Calculated properties

Ga1 Na3 O8 P2 [C2/m, No. 12] was studied in DFT (PBEsol), where its volume equals 11.1 Å³ per atom. As measured, Ga1 Na3 O8 P2 (P-1) has a volume of 12.20 Å³/atom (293 K, diffraction).
Within TM, Nb1 Sb1 Zr2 [Ama2, No. 40] is found to have a density of states within about 0.2 eV of the Fermi level of 1.311 states/eV per atom.
Within AM05, ordered InSb0.25P0.75 [Cm, No. 8] (remark: doubtful: it includes the strain energy of another functional's geometry) is found to have an energy of formation of -0.13 eV per atom.
NiAl2 [P21/m] was studied in HSE06 hybrid DFT, where its density of states within about 0.2 eV of the Fermi level equals 0.334 states/eV per atom.